At the GGA-PBE level, ZrNa₄CO₆ (#5) shows a calculated band gap of 3.48 eV. According to r²SCAN, NiWZr (#74) (ferromagnetic (110) sheets with alternating magnetization) has a calculated band gap of 0.00 eV. At the mBJ level, PbZrO3 (Amm2) shows a calculated band gap of 3.73 eV. At the GGA-PBEsol level, CrKAs₂O₇ (#5) shows a calculated band gap of 1.30 eV. According to GGA-PBEsol, InGaAlP3 (Cm) (+1.6% biaxial strain in the (100) plane, other dimensions held) has a calculated band gap of 1.40 eV. At the GW (G0W0 from PBE) level, InAlP2 (P-4m2) (+1% biaxial strain in the (001) plane) shows a calculated band gap of 2.24 eV. Experiment gives Al0.5In0.5P (alloy, F-43m) a smallest direct gap of 2.69 eV (film, 5 K). At the GGA-PBEsol level, CaZrO3 (Cm) shows a calculated band gap of 2.98 eV. At the GGA-PBE level, CsBi (P21/c) (+2.25% shear strain between [001] and [010]) shows a calculated band gap of 0.31 eV. According to GGA-PBEsol, sarcopside-type Ni₃P₂O₈ (ε_[010] = +2%, uniaxial) (remark: doubtful) has a calculated band gap of 0.84 eV. In the lab, unstrained Ni3P2O8 (P21/c) shows a band gap of 4.74 eV (powder, diffuse reflectance). According to GGA-PBE, HfTiGe₂Si₂ (#5) (lattice fixed to that of TiTaGe₂Si₂) has a calculated band gap of 0.00 eV. According to GW (G0W0 from PBE), CsTlSnF6 (P3m1) has a calculated band gap of 8.19 eV. According to vdW-DF-cx, Zn₂CdS₃ (#156) (lattice fixed to that of CdZn₂Se₃) has a calculated band gap of 1.13 eV. According to PBE+D3(BJ), ReSnS₂Se₂ (#156) ((0001) in-plane biaxial strain of -2%) has a calculated band gap of 0.00 eV. According to r²SCAN, TiZnPr₂O₆ (#225) has a calculated band gap of 0.00 eV. At the LDA level, Al₂GaInP₄ (#6) (Pm ordering, 46% unlike pairs) shows a calculated band gap of 1.32 eV. At the LDA level, Al₃NiRu₂ (#47) (ε_[100] = +0.75%, uniaxial) shows a calculated band gap of 0.00 eV. At the GW (G0W0 from PBEsol) level, AlScN₂ (#123) ((100) in-plane biaxial strain of +1.6%) shows a calculated band gap of 1.71 eV. According to r²SCAN, a sheet of ZrS2 (on the lattice of SnS2) has a calculated band gap of 1.51 eV. At the HSE06@PBE level, AlGa₃P₂As₂ (#25) (+2% [001] uniaxial strain, lateral dimensions fixed) shows a calculated band gap of 1.69 eV. According to GGA-PBE, InAlGa₂As₃Sb (#25) ((010) in-plane biaxial strain of -1.5%) has a calculated band gap of 0.00 eV. At the GGA-PBEsol level, V₂O₅ (#139) (pressurized to 7.5 GPa) shows a calculated band gap of 0.00 eV. When V2O5 (Pmmn) at ambient pressure is measured, the band gap is 2.1 eV. According to HSE06@PBE, GaB₃N₃P (#25) has a calculated band gap of 2.37 eV. According to GGA-PBEsol, Co₂Fe₃ (#69) ((100) in-plane biaxial strain of -2%) has a calculated band gap of 0.00 eV. At the GGA-PBE level, AlGaIn₃Sb₅ (#8) ((100) in-plane biaxial strain of -3%) shows a calculated band gap of 0.00 eV. According to GGA-PBE, Al₅Rh₂Ni (#25) has a calculated band gap of 0.00 eV. At the HSE06@PBE level, AlBN₂ (#160) (pressurized to 2.5 GPa) shows a calculated band gap of 4.46 eV. At the LDA level, LiNbO3-type TaLiO₃ shows a calculated band gap of 3.73 eV. In experiments on it, the band gap is 4.7 eV. According to HSE06@PBE, In4Ga3AlN8 (Pm) has a calculated band gap of 1.38 eV. At the WC level, ZrO₂ (#137) shows a calculated band gap of 4.00 eV. Experimentally, it has a band gap of 5.8 eV (tetragonal). According to GGA-PBE, Nb₃Ta₃Si₄ (#38) (ε_biax = +1.6% in the (001) plane, all other strains zero) has a calculated band gap of 0.00 eV. According to GGA-PBE, SnMg₂SiP₄ (#5) has a calculated band gap of 1.62 eV. At the GW (G0W0 from PBE) level, zinc-blende GaP shows a calculated band gap of 2.06 eV. In the lab, it shows a band gap of 2.26 eV (cubic, 300 K).